According to SevenNet-0 (machine-learned potential), RuVO4 [Cmmm, no. 65] (remark: doubtful: it relaxed to a cell whose proportions differ from the given one's by over 8%) has a bulk modulus B of 228 GPa.
According to DFT-LDA, NaKTaNbO6 [R3, no. 146] has a bulk modulus B of 139 GPa.
At the MACE-MPA-0 (machine-learned potential) level, InAlCO [P6_3mc, no. 186] shows a bulk modulus B of 162 GPa.
According to MACE-MPA-0 (machine-learned potential), CrMoN2 [P-3m1, no. 164] has a bulk modulus B of 376 GPa.
At the SevenNet-l3i5+D3(BJ) (machine-learned potential) level, SnGeSi4N8 [Pm, no. 6] shows a bulk modulus B of 168 GPa.
According to MACE-MPA-0 (machine-learned potential), rocksalt ScP [Fm-3m, no. 225] has a bulk modulus B of 102 GPa.
At the SevenNet-l3i5 (machine-learned potential) level, YScIn2N4 [P1, no. 1] shows a bulk modulus B of 165 GPa.
According to EAM (force field), Co3Ni4Cu [P2/m, no. 10] has a bulk modulus B of 174 GPa.
At the GGA-PBEsol level, CoCu3 [Pmm2] shows a bulk modulus B of 179 GPa.
According to PET-MAD-S 1.6 (machine-learned potential), Cd5SSe4 [Immm, no. 71] has a bulk modulus B of 67 GPa.
At the PET-MAD-S 1.6 (machine-learned potential) level, Al5P4As [R3m, no. 160] shows a bulk modulus B of 77 GPa.
According to GGA-PBE, antiperovskite Sc3BIn [Pm-3m, no. 221] has a bulk modulus B of 78 GPa.
According to MACE-MPA-0 (machine-learned potential), VBO3 [R-3c] (on the lattice of AlBO3) has a bulk modulus B of 341 GPa.
When Al2O3 (R-3c) is measured, the bulk modulus is 255 GPa. According to CHGNet 0.3.0 (machine-learned potential), Al2O3 [R-3] has a bulk modulus B of 164 GPa.
According to SevenNet-0 (machine-learned potential), TaTi3O8 [C222] has a bulk modulus B of 157 GPa.
When CuI (F-43m) is measured, the bulk modulus is 35.5 GPa. According to GFN1-xTB (tight binding), γ-CuI has a bulk modulus B of 53 GPa.